First-principles data

We ran vdW-DF2 on Mn substituting for Pt in A15 Cr3Pt in Pm-3n (1 in 8) (remark: doubtful: it includes the strain energy of another functional's geometry) and found that its substitution energy is -0.27 eV. We ran vdW-DF3-opt2 on a (010)-oriented CoV5 surface in Cmmm (18.3-Å-thick slab) (remark: doubtful: it includes the strain energy of another functional's geometry) and found that its surface energy is 3.21 J/m². When a (100)-oriented AlGaAs2 surface in Imm2 (9.3-Å-thick slab) is calculated with HSE06 (remark: doubtful: this k-mesh is coarse for a metal), the ionization potential is 4.94 eV. When the (100) surface of Ga3NPSb in Imm2 (3.7 Å film) is calculated with HSE06 (remark: doubtful: it includes the strain energy of another functional's geometry), the surface energy is 0.37 J/m². We ran mBEEF on Ir substituting for V in ScVO4 in C2/c (1 in 4) (remark: doubtful: it includes the strain energy of another functional's geometry) and found that its substitution energy is 7.82 eV. When AlGa3PSb3 in Amm2 is calculated with r²SCAN+SOC, the computed widest gap near the Fermi level is 0.236 eV and the computed gap between filled and empty levels is 0.236 eV. We ran rVV10 on Ge6SnSe8 in R-3 (remark: without LO-TO splitting) and found that its top optical phonon is 206 cm⁻¹. We ran HSE06 on the (110) surface of K3BAs2 in C2/c (6.3 Å film) and found that its mean distance to the nearest neighbour is 2.513 Å, its distance between the film's outermost nuclei is 4.500 Å and its shortest distance between two atoms is 1.861 Å. When Pt2Sn3S10 in C2/m is calculated with LDA (remark: doubtful: it includes the strain energy of another functional's geometry), the energy of formation is -0.54 eV per atom. When alpha-nickel sulphide in P6_3/mmc (-1.5% biaxial strain in the (0001) plane) is calculated with LDA, the density of states within about 0.4 eV of the Fermi level is 0.660 states/eV per atom. We ran MS1 on Bi on the Cd site (next to 3 S and 1 Se) in Cd3MgS3Se in P1 (substituted fraction x = 1/12) and found that its net spin moment of the cell is 0.998 μB and its largest spin moment on one atom is 0.328 μB. When a thin film exposing the (100) face of InIr2Ca2 (about 10 Å thick, orientation given in the ordered crystal's axes, with strontium in place of the outermost calcium) is calculated with PBEsol, the mean distance to the nearest neighbour is 2.680 Å, the height between the outermost atoms is 9.835 Å and the distance from a replaced site to the nearest atom of the rest of the film is 3.047 Å. We ran vdW-DF on Co2Al5 in P63/mmc (remark: doubtful: the average over energy may be far from the value at the Fermi level itself, and can even change the other way) and found that its density of states within about 0.4 eV of the Fermi level is 0.278 states/eV per atom. When a (10-10)-oriented Bi2La3Se surface in P-3m1 (7.8-Å-thick slab) is calculated with PBEsol, the work function is 2.97 eV. We ran HSE06 on a neutral Al monovacancy in AlAuV4C2 in P-6m2 (32-atom simulation cell, with respect to the elemental phases) (remark: doubtful: it includes the strain energy of another functional's geometry) and found that its defect formation energy is 3.19 eV. Experiment gives undoped SnS1.6Se0.4 (alloy, P-3m1) a band gap of 1.9 eV (300 K, piezoreflectance). We ran HSE06+D3(BJ) on Br on the S site (site 3 of 4) in Sn5S8Se2 in P-3m1 (substituted fraction x = 1/24) (remark: doubtful) and found that its computed widest gap near the Fermi level is 1.246 eV, its net spin moment of the cell is 0.500 μB and its largest spin moment on one atom is 0.057 μB. When boron monoselenide (BSe) in R3m is calculated with HSE06+D3, the computed smallest direct gap is 4.059 eV and the hole mass (harmonic mean over directions) is 0.655 m_e. When BeCsCl3 in C2/m is calculated with r²SCAN, the computed smallest direct gap is 6.707 eV. When Au on the Ge site in Ag2GeSiTe4 in Fmm2 (substituted fraction x = 1/4) is calculated with PBEsol, the density of states within about 0.4 eV of the Fermi level is 0.260 states/eV per atom. When Pd on the Pt site in L12 Pt3Cr (substituted fraction x = 1/24) is calculated with r²SCAN, the substitution energy is 0.24 eV. When a neutral In-on-P antisite in In2Al2N3P in Pm (32-atom cell) is calculated with r²SCAN, the density of states within about 0.4 eV of the Fermi level is 0.058 states/eV per atom. We ran HSE06 on Sr on the Ba site (10-fold site) in BaHBr2 in P2/m (substituted fraction x = 1/8) and found that its substitution energy is 0.51 eV. We ran optPBE-vdW on neutral antisite In on the Sb sublattice (next to 1 Al and 3 In) in Al3In3P4Sb2 in P1 (24-atom simulation cell, with respect to the elemental phases) (remark: doubtful: it includes the strain energy of another functional's geometry) and found that its defect formation energy is 1.39 eV. We ran PET-OMat-S (machine-learned potential) on Bi2AuTe in R-3m and found that its elastic constant C44 is 35.17 GPa, its Poisson's ratio (Hill average) is 0.366, its longitudinal speed of sound in a polycrystal is 2.704 km/s, its transverse speed of sound in a polycrystal is 1.245 km/s and its elastic Debye temperature is 134.5 K. When Bi on the Al site in γ′-AlCu3 (substituted fraction x = 1/8) is calculated with r²SCAN+SOC (remark: doubtful: it includes the strain energy of another functional's geometry), the substitution energy is 2.56 eV. When Ni2CoW2Si4 in Imm2 is calculated with r²SCAN, the volume is 13.9 Å³ per atom. When Ni3AsS in Pmc2_1 is calculated with PET-OMat-S (machine-learned potential), the energy of formation is -0.30 eV per atom. We ran optB88-vdW on a (111)-oriented RhSr2 surface in Fm-3m (8.3-Å-thick slab) (remark: doubtful: it includes the strain energy of another functional's geometry) and found that its surface energy is 0.72 J/m². When CuI2Br in P21/m is calculated with PBEsol, the mean electron mass is 1.83 electron masses. We ran r²SCAN+D4 on CuLaO3 in P2_1/c and found that its energy of formation is -2.16 eV per atom. When ScCoBN in P4/nmm is calculated with PET-OMat-S (machine-learned potential), the lowest optical phonon at the zone centre (negative if imaginary) is 163.8 cm⁻¹. When a neutral B-on-N antisite in CaB2N4H16 in C2/m (69-atom cell) is calculated with HSE06+D3(BJ), the computed widest gap near the Fermi level is 6.063 eV and the computed gap between filled and empty levels is 6.063 eV.